* TaNb₂PO₁₀ [#6]: DFT-r2SCAN (remark: doubtful) mean electron mass 1.86 electron masses
* MoRu [P-6m2]: PW91 volume 14.8 Å³ per atom
* Rb₂NaSbCl₆ [#225], lattice fixed to that of Rb₂CuSbCl₆: rSCAN mean electron mass 0.56 electron masses
* Fe5NiO8 [R-3m], +1.5% biaxial strain in the (10-10) plane: DFT-PBE (remark: not the ground state; doubtful: the run may have ended in a false, metastable or unconverged electronic or spin state) density 5.540 g/cm³, mean distance to the nearest neighbour 1.938 Å, shortest distance from Fe to its first shell of neighbours 1.927 Å, longest distance from Fe to its first shell of neighbours 1.999 Å, strain normal to the (10-10) plane -1.714 %
* CoCu [P-6m2]: DFT-r2SCAN net moment 0.86 μB per atom
* Mg2CdZn3Se6 [P3m1], -1% biaxial strain in the (11-20) plane: DFT-PBEsol hole mass (harmonic mean over directions) 0.387 m_e, energy relative to the unstrained cell 1.463 meV/atom, mean in-plane stress, positive in tension -0.874 GPa
* CoAl₇ [#47], (001)-plane biaxial strain: +1%: MEAM (force field) energy relative to the unstrained cell 1.363 meV/atom, mean in-plane stress, positive in tension 1.425 GPa
* ZrTi₂N₃ [#139]: PET-OMAD-S (machine-learned potential) energy of formation -1.91 eV per atom
* ordered In₀.₇₅Ga₀.₂₅P₀.₅As₀.₅ [#115], under +3% shear between [100] and [001]: r²SCAN+D4 calculated band gap 0.35 eV
* strontium hafnium oxide [#38]: DFT-PBE (remark: doubtful: it includes the strain energy of another functional's geometry) energy relative to the P4mm structure 0.03 meV/atom
* Mo₂Co [#225]: DFT-PBEsol (remark: not the ground state) density of states within about 0.2 eV of the Fermi level 1.375 states/eV per atom, mean Fermi velocity 3.212 10⁵ m/s
* ScGa3O6 [R3]: MACE-MPA-0+D3(BJ) (machine-learned potential) bulk modulus 190 GPa
* vacancy-ordered double perovskite Rb2SnBr6 [Fm-3m], -1.5% biaxial strain in the (001) plane: HSE06@PBE calculated smallest direct gap 2.185 eV
* TaW₃Se₈ [#25], (010)-plane biaxial strain: -1.5%: DFT-PBEsol (remark: doubtful) density of states within about 0.4 eV of the Fermi level 0.270 states/eV per atom
* spinel CdIn2O4 [Fd-3m], -3% biaxial strain in the (110) plane: DFT-PBE energy relative to the unstrained cell 16.36 meV/atom, mean in-plane stress, positive in tension -5.990 GPa
* TiSiO4 [Fmmm]: DFT-PBEsol volume 21.1 Å³ per atom
* TaRu2Al [P4/mmm]: DFT-PBE density of states within about 0.2 eV of the Fermi level 0.238 states/eV per atom, mean Fermi velocity 4.499 10⁵ m/s
* YSc₂N₃ [#164]: DFT-PBE lowest optical phonon at the zone centre (negative if imaginary) 144.2 cm⁻¹
* MgFeF4 [Cmmm], -2.25% uniaxial strain along [001]: DFT-PBEsol (remark: without LO-TO splitting) top optical phonon 513 cm⁻¹
* Ba₂Sc₂NiO₆ [#107]: PBE+U net moment 0.18 μB per atom
* Ta₃C₂ [#194]: AM05 (remark: doubtful: the k-mesh, or the interpolation on it, may be too coarse) density of states within about 0.2 eV of the Fermi level 0.569 states/eV per atom
* InB₇N₈ [#35], at p = 4 GPa: DFT (LDA) mean electron mass 0.86 electron masses
* InAlO3 [R-3c]: DFT-PBE hole mass (harmonic mean over directions) 2.050 m_e
* niobium monophosphide [#109]: DFT-PBEsol bulk modulus 204 GPa [observed: bulk modulus 207 GPa (synchrotron XRD in a diamond anvil cell)]
* NaLaHf₂O₆ [#123]: MACE-MPA-0 (machine-learned potential) lowest optical phonon at the zone centre (negative if imaginary) -71.83 cm⁻¹
* TiTaNbCo₉ [#99], +2.4% biaxial strain in (001), no Poisson relaxation: PET-OMAD-S (machine-learned potential) energy relative to the unstrained cell 19.91 meV/atom, mean in-plane stress, positive in tension 11.57 GPa
* bcc elemental iron: DFT-PBEsol density of states within about 0.2 eV of the Fermi level 0.946 states/eV per atom, mean Fermi velocity 4.142 10⁵ m/s, spin polarisation near the Fermi level 45.07 %, shear modulus (Hill average) 102.3 GPa, Young's modulus (Hill average) 266.2 GPa, elastic constant C11 324.1 GPa [observed: shear modulus 84 GPa (α, bcc), Young's modulus 205 GPa (polycrystal, mean of compiled measurements), C11 241 GPa (α, 298 K)]
* Cu3N [Pm-3m], -1.2% uniaxial strain along [001]: AM05 volume 13.5 Å³ per atom [observed: unstrained Cu3N (Pm-3m): volume 13.87 Å³/atom (diffraction)]
* Zr3Al3C5 [P63/mmc]: DFT-PBE (remark: doubtful: it includes the strain energy of another functional's geometry) energy of formation -0.62 eV per atom
* In₅GaTe₂Se₄, two-dimensional structure, +3% in-plane biaxial strain: DFT-PBEsol (remark: doubtful) electron affinity 4.78 eV
* CoFe₃B₄ [#6]: revTPSS density of states within about 0.2 eV of the Fermi level 0.645 states/eV per atom, spin polarisation near the Fermi level -66.73 %, largest spin moment on one atom 1.371 μB
* In2GaAs2Sb [P-3m1], -2.4% biaxial strain in the (0001) plane, other dimensions held: DFT-PBE mean distance to the nearest neighbour 2.789 Å, shortest distance from Ga to its first shell of neighbours 2.692 Å, longest distance from Ga to its first shell of neighbours 2.692 Å